Calculated properties

TiMoAl₄ (Amm2, orthorhombic) | MACE-MPA-0 (machine-learned potential) | mean atomic volume: 15.4 Å³/atom
ordered GaSe₀.₂₅S₀.₇₅ (P3m1, trigonal) | PBE+D3(BJ) | heat of formation: -0.68 eV/atom
Ba₂HfPbO₆ (P4/mmm, tetragonal), ε_[001] = +1.2%, uniaxial | r²SCAN | E(ε) − E(0): 1.583 meV per atom | axial stress under uniaxial loading (tensile positive): 2.750 GPa
ScCu₂AlO₄ (P-3m1, trigonal) | SevenNet-l3i5 (machine-learned potential) | mean atomic volume: 11.6 Å³/atom
Nb5Ni4P4 (I4/m) | GGA-PBE | mean atomic volume: 13.6 Å³/atom
ZnGeO₃ (zinc metagermanate) (R3m, rhombohedral), cell parameters taken from ZnSiO₃ | GGA-PBEsol | calculated energy gap: 0.00 eV
Hf₂NbMoN₄ (P-6m2, hexagonal), (0001) plane strained biaxially by +0.5% | PET-OMAD-S (machine-learned potential) | mean atomic volume: 10.8 Å³/atom
GaB₆As₅Sb₂ (R3m, rhombohedral) | GGA-PBEsol | calculated energy gap: 0.00 eV
ordered Si₀.₅Ge₀.₅ (C2/c, monoclinic) | GGA-PBE (remark: doubtful: it includes the strain energy of another functional's geometry) | heat of formation: 0.02 eV/atom
ordered Zr₀.₅Hf₀.₅O₂ (P-4m2, tetragonal), (001) plane strained biaxially by +2% | PET-OMat-S (machine-learned potential) | mean atomic volume: 11.8 Å³/atom
cubic strontium nickel tungstate (Fm-3m, cubic) | GGA-PBEsol | density ρ: 7.067 g/cc | average nearest-neighbor distance ⟨dNN⟩: 2.098 Å | a-axis lattice constant: 7.846 Å | mean distance d_avg of the 6 nearest atoms from the Ni site: 2.004 Å; vs measured: Sr2NiWO6 (tetragonal double perovskite, I4/m): density 6.97 g/cm³ (powder, nanostructure, 292 K, X-ray density, nanocrystalline, 49 nm crystallites, XRD Rietveld refinement)
CuBiSe2 (R3m) | SevenNet-0 (machine-learned potential) | C11: 44.26 GPa | C12: 39.18 GPa | C13: 31.31 GPa | C33: 60.78 GPa | C44: -5.71 GPa
Al₂NP (P3m1, trigonal) | DFT-LDA | mean atomic volume: 14.6 Å³/atom
PbSi4C2Ge3 (R3m) | vdW-DF (remark: doubtful: it includes the strain energy of another functional's geometry) | heat of formation: 0.40 eV/atom
BAl₇N₈ (Cm, monoclinic) | MACE-MPA-0 (machine-learned potential) | heat of formation: -1.32 eV/atom
TlInSb₂ (P4/mmm, tetragonal), cell parameters taken from TlInBi₂ | GGA-PBEsol | average nearest-neighbor distance ⟨dNN⟩: 3.143 Å | mean distance d_avg of the 14 nearest atoms from the Sb site: 3.604 Å
LiPdGa₂ (Fm-3m, cubic) | r²SCAN (remark: without LO-TO splitting) | highest phonon wavenumber at q = 0 (without LO–TO splitting): 354 cm-1
SnCSi₆ (P-42m, tetragonal), ε_[001] = +2.25%, uniaxial | rSCAN | mean atomic volume: 18.9 Å³/atom
hcp copper, (0001) plane strained biaxially by +1% | PET-OMAD-S (machine-learned potential) | softest optical mode frequency at q = 0 (negative if unstable): 105.5 cm-1
ordered Ga₀.₆Al₀.₄As₀.₄Sb₀.₆ (Imm2, orthorhombic) | PET-MAD-S 1.6+D3(BJ) (machine-learned potential) (remark: without LO-TO splitting) | highest phonon wavenumber at q = 0 (without LO–TO splitting): 358 cm-1
Ba₂TiSnO₆ (P4/mmm, tetragonal), ε_[100] = +0.75%, uniaxial | GGA-PBEsol (remark: doubtful) | me*: 0.66 m_e
InScSi2O7 (C2) | r²SCAN | mean atomic volume: 11.8 Å³/atom
cubic zirconium carbide | GGA-PBEsol | bulk modulus B: 238 GPa; vs measured: bulk modulus 220 GPa (single crystal, 298 K)
La₄ZrSi₂O₁₂ (R-3, rhombohedral), (0001) plane strained biaxially by -0.8% | r²SCAN | calculated direct band gap: 4.400 eV
WN (tungsten mononitride) (P6₃/mmc, hexagonal) | TPSS | calculated energy gap: 0.00 eV
Hf₂WSiO₈ (Pm, monoclinic) | PW91 (remark: doubtful: it includes the strain energy of another functional's geometry) | heat of formation: -2.77 eV/atom
LiGaS₂ (lithium thiogallate) (P-3m1, trigonal), (0001) in-plane biaxial strain of +3%, no out-of-plane cell relaxation | GGA-PBEsol (remark: without LO-TO splitting) | highest phonon wavenumber at q = 0 (without LO–TO splitting): 355 cm-1
ordered HfGe₀.₅Si₀.₅O₄ (I-4, tetragonal) | MACE-MPA-0 (machine-learned potential) | arithmetic mean of the Voigt and Reuss shear moduli: 96.46 GPa | aggregate Young's modulus Y (VRH): 252.9 GPa | C11: 411.3 GPa | C12: 168.2 GPa | C13: 140.1 GPa | C33: 311.9 GPa
PbCaTi2O6 (I-42m), on the lattice of PbCaHf2O6 | WC (remark: doubtful) | me*: 0.82 m_e
AgMg₂GaSe₄ (Pmn2₁, orthorhombic), (010) plane strained biaxially by +1.2% | r²SCAN | me*: 0.18 m_e
TiNBr (Cmmm), at 6 GPa | r²SCAN | mean atomic volume: 15.5 Å³/atom; vs measured: TiNBr (Pmmn) at ambient pressure: volume 18.26 Å³/atom (diffraction)
tetragonal rutile tin dioxide, (001) plane strained biaxially by -2% | MACE-MPA-0 (machine-learned potential) | mean atomic volume: 12.2 Å³/atom; vs measured: unstrained SnO2 (P42/mnm): volume 11.91 Å³/atom (diffraction)